Simulation summary

Task: estimate the PBE+D3(BJ) result for Mo2W2S5Se3 [No. 156].
Answer: energy of formation -0.8 eV per atom

Q: What does PBEsol give for VGe2Sb [No. 160] (+1.2% biaxial strain in the (0001) plane)?
A: The density of states within about 0.2 eV of the Fermi level is 0.759 states/eV per atom, the mean Fermi velocity is 2.455 10⁵ m/s, the energy relative to the unstrained cell is 1.934 meV/atom and the mean in-plane stress, positive in tension is 1.432 GPa.

Task: estimate the LDA result for Al3Ga5As4Sb4 [No. 8].
Answer: shortest distance from Sb to its first shell of neighbours 2.556 Å and longest distance from Sb to its first shell of neighbours 2.646 Å

Task: estimate the WC result for PtLi [No. 221].
Answer: density of states within about 0.2 eV of the Fermi level 0.360 states/eV per atom

When unstrained SiC (3C, F-43m) is measured, the hole mass is 0.45 m_e.
Q: What does GFN1-xTB (tight binding) give for 3C-silicon carbide [No. 216] (+1.2% shear strain between [001] and [110])?
A: The hole mass (harmonic mean over directions) is 0.725 m_e, the energy relative to the unstrained cell is 0.909 meV/atom and the shear stress is 2.122 GPa.

As measured, MgMn6Sn6 (P6/mmm) has an ordered moment of 2.32 μB (powder, for Mn, 2 K, neutron diffraction).
Q: What does r2SCAN give for MgMn6Sn6 [P6/mmm] (spins alternating (10-11) planes)?
A: The density of states within about 0.4 eV of the Fermi level is 0.591 states/eV per atom, the largest spin moment on one atom is 3.781 μB and the energy relative to the ferromagnetic start is -7.38 meV per Mn atom.

Q: What does r2SCAN give for Tc2Al [I4/mmm] (-2.25% uniaxial strain along [001])?
A: The volume is 14 Å³ per atom.

Task: estimate the PBE result for AlCdLuC2 [No. 115].
Answer: energy of formation 0.4 eV per atom